Calculated properties

| Compound | Symmetry | System | observed | Functional | Remark | Result |
|---|---|---|---|---|---|---|
| CuB2C8N8 | - | P substituting for N (site 1 of 3) in a sheet, 1 in 8 | - | HSE06 | doubtful | EA 4.0 eV |
| KC2N5H4O6 | P1 | - | - | r2SCAN+rVV10 | doubtful | direction-averaged hole mass m<sub>h</sub> (harmonic mean) 4.532 m_e |
| monoclinic TaW<sub>2</sub>S<sub>6</sub> | Cm | neutral V<sub>S</sub> center (site 2 of 6), 27-atom supercell, referenced to the pure elements | - | HSE06+D3(BJ) | doubtful: it includes the strain energy of another functional's geometry | defect formation energy 4.0 eV |
| tetragonal Ir<sub>4</sub>Co<sub>5</sub> | I4/mmm | (100) slab, 7.7 Å thick | - | HSE06 | - | DOS near E<sub>F</sub> (about ±0.2 eV) 0.496 states/eV per atom; spin polarisation near the Fermi level -6.30 %; max. atomic spin moment m<sub>s</sub> 2.312 μ_B |
| triclinic Ba<sub>6</sub>PtAs<sub>2</sub> | P-1 | Co<sub>Pt</sub> center, substituted fraction x = 1/4 | - | r2SCAN+rVV10 | - | DOS near E<sub>F</sub> (about ±0.4 eV) 0.649 states/eV per atom |
| rhombohedral Mn<sub>3</sub>Si | R-3m | - | Mn3Si (Fm-3m): volume = 11.71 Å³/atom (diffraction) | PBEsol | - | atomic volume 11 Å3/atom |
| cubic ordered MnCo<sub>2</sub>Si<sub>0.75</sub>Ge<sub>0.25</sub> | Pm-3m | - | - | PBEsol | - | heat of formation -0.4 eV atom⁻¹ |
| tetragonal ordered Hf<sub>0.5</sub>Zr<sub>0.5</sub>Pd<sub>6</sub>In | I4/mmm | - | - | MS-PBEl | doubtful: it includes the strain energy of another functional's geometry | heat of formation -0.7 eV atom⁻¹ |
| Sc3In2Te6 | C2/m | (110) surface, 17.8 Å film | - | r²SCAN | - | work function φ 4.8 eV |
| Ca<sub>3</sub>PCl<sub>3</sub> perovskite | - | - | - | PET-OMAD-S (machine-learned potential) | - | isotropic shear modulus μ (Hill approximation) 30.05 GPa; Hill-averaged Young's modulus 73.48 GPa; elastic stiffness constant C<sub>11</sub> 105.3 GPa; elastic stiffness constant C<sub>12</sub> 13.54 GPa; elastic stiffness constant C<sub>44</sub> 22.49 GPa; Poisson's ratio (Hill) 0.223 |
| β-SrCN<sub>2</sub> | - | (10-10) slab, 4.6 Å thick | - | HSE06 | - | mean nearest-neighbor separation 1.528 Å; z<sub>max</sub> − z<sub>min</sub> of the slab's atomic positions 3.403 Å; separation of the closest pair of atoms 1.201 Å |
| monoclinic CsAgTeS<sub>3</sub> | P2<sub>1</sub>/c | Sb<sub>S</sub> center (site 3 of 3), substituted fraction x = 1/12 | undoped CsAgTeS3 (β-KAgTeS3 type): band gap = 2.4 eV | PBEsol+D3(BJ) | - | calculated maximum bandgap in the neighbourhood of the Fermi energy 1.122 eV; calculated HOMO-LUMO gap 0.000 eV |
| tetragonal La<sub>2</sub>Pt<sub>4</sub>Al<sub>3</sub>Si | P-4m2 | Au<sub>Pt</sub> center (site 1 of 3), substituted fraction x = 1/16 | - | HSEsol | - | DOS near E<sub>F</sub> (about ±0.4 eV) 0.472 states/eV per atom |
| trigonal ordered Sn<sub>0.5</sub>Ge<sub>0.5</sub>Se | P3m1 | neutral V<sub>Se</sub> center (site 3 of 6), 36-atom supercell, referenced to the pure elements | - | PET-MAD-S 1.6 (machine-learned potential) | - | defect formation energy 2.1 eV |
| monoclinic Zr<sub>2</sub>Sn<sub>3</sub>S<sub>5</sub>Se<sub>5</sub> | Cm | - | - | r2SCAN+D3(BJ) | - | heat of formation -0.9 eV atom⁻¹ |
| tetradymite-type Sb2SeTe2 | R-3m | Mn substituting for Sb, 1 in 14 | - | vdW-DF2 | - | M<sub>tot</sub> per cell 4 μ_B; max. atomic spin moment m<sub>s</sub> 3.922 μ_B |